Crystal	Symmetry	Method	Remark	Energy of formation [eV/atom]	measured
monoclinic SnMoSe<sub>4</sub>	Cm	rev-vdW-DF2	-	-0.3	-
orthorhombic Os<sub>5</sub>Ir	Amm2	r2SCAN	doubtful: it includes the strain energy of another functional's geometry	0.0	-
Pt4Ag2InGa	P4/mmm	r2SCAN	-	-0.4	-
orthorhombic Ba<sub>2</sub>MgBi<sub>2</sub>	Cmc2<sub>1</sub>	BLYP	doubtful: it includes the strain energy of another functional's geometry	-1.0	-
tetradymite-type Bi2SeTe2	R-3m	OFR2	doubtful: it includes the strain energy of another functional's geometry	-0.3	formation enthalpy = -101.6 kJ/mol (powder, 298 K, EMF of concentration cells)
orthorhombic CoAg<sub>5</sub>	Cmmm	r2SCAN	not the ground state	0.2	-
RuCoCu2Al6	P3m1	PET-OMat-S (machine-learned potential)	-	-0.4	-
PtCoPb2O6	R-3	HSE06	doubtful: it includes the strain energy of another functional's geometry	-0.8	-
monoclinic Cu<sub>8</sub>In<sub>2</sub>Sb	C2/m	LDA	doubtful: it includes the strain energy of another functional's geometry	0.1	-
trigonal HfPbSi<sub>2</sub>O<sub>8</sub>	P3	rSCAN	doubtful: it includes the strain energy of another functional's geometry	-2.5	-
hexagonal ordered W<sub>0.5</sub>Mo<sub>0.5</sub>N	P-6m2	r2SCAN+D3(BJ)	-	-0.4	-
cubic Sc<sub>2</sub>PdCu	Fm-3m	r2SCAN	-	-0.6	-
FeNiCu2	P4mm	PBEsol	-	0.0	-
hexagonal TiTe<sub>2</sub>	P6<sub>3</sub>/mmc	r2SCAN+rVV10	doubtful: it includes the strain energy of another functional's geometry	-0.7	TiTe2 (P-3m1): formation enthalpy = -50.9 kcal/mol
triclinic C<sub>3</sub>H<sub>5</sub>NS<sub>2</sub>	P-1	MACE-MPA-0+D3(BJ) (machine-learned potential)	-	-0.2	-
monoclinic Cr<sub>2</sub>P<sub>2</sub>O<sub>7</sub>	P2<sub>1</sub>/c	PBEsol	-	-2.0	-
Mg4Pt2PdZn	R-3m	PET-OMat-S (machine-learned potential)	-	-0.7	-
CoNi2Ge4	R-3m	PBEsol	-	-0.3	-
NbRh3	P63/mmc	LDA	-	-0.5	-
monoclinic Y<sub>4</sub>Hf<sub>3</sub>Zr<sub>3</sub>O<sub>18</sub>	Cm	r2SCAN	-	-3.7	-
orthorhombic NaAg<sub>3</sub>ZrSe<sub>2</sub>S<sub>2</sub>	Cmm2	PBEsol	-	-0.7	-
YBi	Pm-3m	rMS-RPBEl	-	-0.7	YBi (NaCl type, Fm-3m): formation enthalpy = -44 kcal/mol
TaNi2Si2	I4/mmm	TM	-	-0.6	-
Co2PtPdSi2	P-4m2	r2SCAN	-	-0.4	-
cubic Li<sub>2</sub>PtIn	F-43m	WC	-	-0.6	-
trigonal MoSn<sub>3</sub>Te<sub>8</sub>	P3m1	r2SCAN+rVV10	doubtful: it relaxed to a cell whose proportions differ from the given one's by over 8%	-0.1	-
SbAlO3	R3m	HSE06	-	-2.1	-
trigonal HgCuBrI	P3m1	PET-OMat-S (machine-learned potential)	-	-0.2	-
InAl2	I4/mmm	MACE-MPA-0 (machine-learned potential)	-	0.1	-
cubic FePd	Pm-3m	PBEsol	not the ground state	0.1	-
tetragonal Mg<sub>6</sub>FeS<sub>6</sub>O<sub>2</sub>	I4/mmm	TM	-	-1.4	-
hexagonal SiS<sub>2</sub>	P6<sub>3</sub>/mmc	r2SCAN+D3(BJ)	-	-0.2	SiS2 (Ibam): formation enthalpy = -250.6 kJ/mol (298 K)